DFT results

ordered BaCuP₀.₅As₀.₅ (space group P6̄m2, no. 187) by rSCAN -> mean density of states in a window of roughly ±0.2 eV centred on EF 0.107 states/eV per atom
Na₆H₄ClF (space group C2/m, no. 12) by PBEsol -> bulk modulus B 25 GPa
Cs2UO2Cl4 (space group C2/m), +1.5% biaxial strain in the (001) plane by r2SCAN+D4 -> lowest zone-center optical phonon frequency (negative if imaginary) 38.90 cm^-1, relative permittivity εr (electronic contribution, averaged over directions) 2.771, n_avg (long-wavelength limit, mean over directions) 1.665; vs experiment: unstrained Cs2UO2Cl4 (C2/m): refractive index = 1.687 (at 589 nm, greatest principal value)
ZrTe (space group Fm3̄m, no. 225) by RPA@r2SCAN -> formation energy per atom -0.6 eV per atom
NdOI (space group P4/nmm, no. 129) by HSE06+D3(BJ) -> largest local spin magnetic moment μ_spin 2.835 μB
Sr2CoGe (space group R3m), on the lattice of Sr2IrGe by r²SCAN (remark: doubtful) -> avg. Fermi velocity vF 2.875 10⁵ m/s
HfTiSnS6 (space group Cm) by r2SCAN+D3(BJ) (remark: doubtful) -> CBM effective mass 0.78 m₀
ordered MgPbS₀.₅Se₁.₅ (space group P3m1, no. 156) by MS1 -> CBM effective mass 0.71 m₀
cubic CaSiO₃ perovskite (space group Pm3̄m, no. 221), -1.5% uniaxial strain parallel to [001] by HSE06 -> calculated bandgap 5.9 eV
B-Ta2O5 (space group C2/c), +2.25% uniaxial strain along [100] by CAM-B3LYP -> calculated bandgap 7.7 eV; vs experiment: unstrained Ta2O5 (Amm2): band gap = 4.0 eV (powder, diffuse reflectance)
β-cristobalite SiO₂ (space group I4̄2d, no. 122), [100]–[001] shear strain: +6.75% by HSE06 -> CBM effective mass 0.56 m₀; vs experiment: SiO2 (amorphous): electron mass = 0.5 m_e (film, tunnelling effective mass, thermally grown thin oxide, Fowler-Nordheim tunnelling)
TiPt₂Al (space group P4/mmm, no. 123), using the TiCu₂Al cell parameters by LDA -> mean density of states in a window of roughly ±0.2 eV centred on EF 0.762 states/eV per atom, avg. Fermi velocity vF 3.813 10⁵ m/s
BaPt₃Si (space group P4/nmm, no. 129) by r²SCAN -> bulk modulus B 126 GPa
Pb₂Hf₂ZrO₈ (space group C2/m, no. 12) by r²SCAN -> length of lattice vector a 12.38 angstrom, lattice parameter b 6.406 angstrom, unit-cell edge length c 5.530 angstrom, ρ 7.995 g cm⁻³, nearest-neighbor distance averaged over all atoms 2.115 angstrom, interaxial angle β in the conventional cell 110.2 °
Sr₂MnN₂O₈ (space group C2/m, no. 12) by PBEsol+DMFT -> largest local d moment surviving at long times in the paramagnet 4.832 μB, max. instantaneous d moment 4.849 μB
LaAu2AlO4 (space group C2/m) by DSH -> calculated smallest direct gap 2.885 eV
Zn₆SSe₂Te₃ (space group Pm, no. 6), under biaxial strain of +3% in the (001) plane by PET-OMat-S (machine-learned potential) -> V/N 27 Å3/atom
MnSn₂ (space group I4/mcm, no. 140) by PBEsol -> V/N 19 Å3/atom; vs experiment: volume = 20.13 Å³/atom (diffraction)
Si₃CGe₂ (space group P4̄m2, no. 115) by HSE06 -> mean density of states in a window of roughly ±0.4 eV centred on EF 0.042 states/eV per atom
ordered Mg₀.₇₅Zn₀.₂₅O (space group Cmmm, no. 65) by PBEsol -> CBM effective mass 0.30 m₀
NiB₂O₄ (space group C2/c, no. 15), two-up, two-down spin sequence by SOGGA -> net spin moment 0.0 μ_B/atom
Cd₂SnSe₃S (space group Cm, no. 8), +3.6% uniaxial strain parallel to [001] by PBEsol -> V/N 28 Å3/atom
C₄H₄O₂ (space group P1̄, no. 2), at a pressure of 2 GPa by DSH -> calculated bandgap 7.1 eV
UReB₃ (space group P6₃/mmc, no. 194), under biaxial strain of +1.2% in the (0001) plane by SevenNet-l3i5 (machine-learned potential) -> V/N 12 Å3/atom; vs experiment: unstrained UReB3 (P63/mmc): volume = 11.40 Å³/atom (diffraction)
BaCo₂F₆ (space group P3̄1m, no. 162) by HSE12 (remark: doubtful: the run may have ended in a false, metastable or unconverged electronic or spin state) -> 50th-percentile optical transition energy 15.04 eV
Au₂CuSbS₄ (space group I4̄2m, no. 121) by PBEsol -> mean density of states in a window of roughly ±0.2 eV centred on EF 0.456 states/eV per atom
AlB₂N₂P (space group P3m1, no. 156) by PBEsol -> formation energy per atom -0.7 eV per atom
LuSnO (space group P4/nmm, no. 129) by optB86b-vdW+U -> mean density of states in a window of roughly ±0.2 eV centred on EF 0.195 states/eV per atom
NbIr₂Al₅ (space group I4/mmm, no. 139) by MACE-MPA-0 (machine-learned potential) -> V/N 15 Å3/atom
Mo3TaSe4Te4 (space group Pm) by rMS-RPBEl -> mean density of states in a window of roughly ±0.4 eV centred on EF 0.379 states/eV per atom
HfMoNb (space group P4/nmm, no. 129) by PBEsol -> formation energy per atom 0.0 eV per atom
SrCuSn (space group P6₃/mmc, no. 194) by PBEsol -> formation energy per atom -0.4 eV per atom